{"formula": "K2TaNbO6", "sg": "P4mm", "case": "-1.5% uniaxial strain along [100]", "measured": "unstrained KTa0.5Nb0.5O3 (alloy): band gap 3.6 eV", "xc": "HSE06@PBE", "calculated band gap [eV]": 3.5}
{"formula": "MoSSe", "sg": "P6̄m2", "case": "+2.25% shear, axes [11̄00] and [0001]", "measured": "MoSSe (Janus 1H monolayer, P3m1): optical gap 1.75 eV (monolayer, 77 K, photoluminescence)", "xc": "GW (G0W0@PBE)", "calculated band gap [eV]": 1.1}
{"formula": "AuBi₃", "sg": "Pm3̄m", "xc": "DFT-PBE", "calculated band gap [eV]": 0.0}
{"formula": "HfO2", "sg": "P42/nmc", "measured": "HfO2 (phase not stated): band gap 5.6 eV", "xc": "GW (G0W0@LDA)", "calculated band gap [eV]": 6.4}
{"formula": "Nb4InC3", "sg": "P63/mmc", "xc": "DFT-r2SCAN", "calculated band gap [eV]": 0.0}
{"formula": "SrFeCO₂", "sg": "P4/mmm", "case": "+0.75% [001] uniaxial strain", "xc": "r2SCAN+rVV10", "calculated band gap [eV]": 0.0}
{"formula": "CdZnSSe", "sg": "P3m1", "measured": "Cd0.5Zn0.5S0.5Se0.5 (wurtzite, P63mc): band gap 2.45 eV (film, 300 K, optical transmission)", "xc": "PBE0", "calculated band gap [eV]": 2.4}
{"formula": "MgTiO3", "sg": "C2/m", "measured": "MgTiO3 (R-3): band gap 3.7 eV (298 K)", "xc": "B3LYP", "calculated band gap [eV]": 5.4}
{"formula": "VWO₅", "sg": "Pmc2₁", "xc": "HSEsol", "calculated band gap [eV]": 0.0}
{"formula": "corundum-type Mg₄Ta₂O₉", "sg": "P3̄c1", "case": "ε_biax = -1.5% in the (112̄0) plane", "xc": "HSE06@PBE", "calculated band gap [eV]": 6.0}
{"formula": "wurtzite boron nitride", "measured": "BN (h-BN, P63/mmc): band gap 5.97 eV (approximate)", "xc": "DFT (LDA)", "calculated band gap [eV]": 4.9}
{"formula": "InGa₂As₃", "sg": "R3", "xc": "vdW-DF-C09", "calculated band gap [eV]": 0.0}
{"formula": "SrAl4", "sg": "I4/mmm", "case": "+3% uniaxial strain along [001]", "xc": "revPBE+D3(BJ)", "calculated band gap [eV]": 0.0}
{"formula": "In₅P₂As₃", "sg": "Imm2", "measured": "In5P2As3 (alloy, F-43m): band gap 0.79 eV (film, 77 K, photoluminescence)", "xc": "PBE0", "calculated band gap [eV]": 1.3}
{"formula": "HfPtGe₂", "sg": "Pmn2₁", "case": "+2% (001) biaxial strain, out-of-plane dimension fixed", "xc": "DFT-r2SCAN", "calculated band gap [eV]": 0.0}
{"formula": "Ca₂TiZrO₆", "sg": "P4/mmm", "case": "pressurized to 2 GPa", "xc": "DFT-r2SCAN", "calculated band gap [eV]": 2.9}
{"formula": "MgZn₂O₃", "sg": "P6₃mc", "measured": "MgZn2O3 (alloy, P63mc): band gap 3.99 eV (film, optical transmission)", "xc": "DFT-PBEsol", "calculated band gap [eV]": 1.3}
{"formula": "wurtzite gallium(III) arsenide", "sg": "P6₃mc", "measured": "GaAs (phase not stated): band gap 1.4 eV (direct, absorption edge)", "xc": "DFT-PBEsol", "calculated band gap [eV]": 0.4}
{"formula": "Cs₂TlNiF₆", "sg": "Fm3̄m", "case": "pressurized to 15 GPa", "xc": "RPBE", "calculated band gap [eV]": 0.0}
{"formula": "In₂Al₃As₅", "sg": "C2", "xc": "DFT-PBEsol", "calculated band gap [eV]": 0.9}
{"formula": "BaZrS₂", "sg": "R3̄m", "case": "+0.75% [11̄00] uniaxial strain", "xc": "DFT-PBE", "calculated band gap [eV]": 0.0}
{"formula": "T′-La2CuO4", "sg": "I4/mmm", "case": "+0.5% uniaxial strain along [100]", "xc": "DFT-PBEsol", "calculated band gap [eV]": 0.0}
{"formula": "rhombohedral elemental antimony", "sg": "R3̄m", "case": "ε_biax = -1% in the (0001) plane", "measured": "unstrained Sb (amorphous): band gap 0.1 eV", "xc": "revPBE+D3(BJ)", "calculated band gap [eV]": 0.0}
{"formula": "YSc₄GaN₆", "sg": "Cmmm", "xc": "HSE03", "calculated band gap [eV]": 1.1}
{"formula": "magnesium metasilicate", "sg": "Cm", "case": "pressurized to 2.5 GPa", "measured": "MgSiO3 (enstatite, Pbca) at ambient pressure: band gap 8.8 eV (300 K, normal-incidence specular reflectance)", "xc": "HSE06@PBE", "calculated band gap [eV]": 3.8}
{"formula": "ReO3-type tungstic oxide", "case": "-1% [110] uniaxial strain", "measured": "unstrained WO3 (P21/c): band gap 2.6 eV", "xc": "GW (G0W0@PBE)", "calculated band gap [eV]": 1.0}
{"formula": "Ga₃B₃N₄P₂", "sg": "P3m1", "xc": "rSCAN", "calculated band gap [eV]": 0.0}
{"formula": "NaGaTe2", "sg": "I4/mcm", "xc": "GW (G0W0@PBE)", "remark": "doubtful", "calculated band gap [eV]": 0.7}
{"formula": "zinkosite (anhydrous zinc sulfate)", "xc": "HSE03", "calculated band gap [eV]": 5.6}
{"formula": "Al₂GaP₂As", "sg": "P3m1", "case": "ε_biax = +1.5% in the (101̄0) plane", "xc": "DFT-PBE", "calculated band gap [eV]": 1.1}
{"formula": "LaZn2Pt3", "sg": "Cmmm", "case": "+1.6% uniaxial strain along [010], other dimensions held", "xc": "DFT-PBE", "calculated band gap [eV]": 0.0}
{"formula": "CdSSe₄", "sg": "Pmn2₁", "case": "-1.6% [100] uniaxial strain", "xc": "HSE06@PBE", "calculated band gap [eV]": 1.3}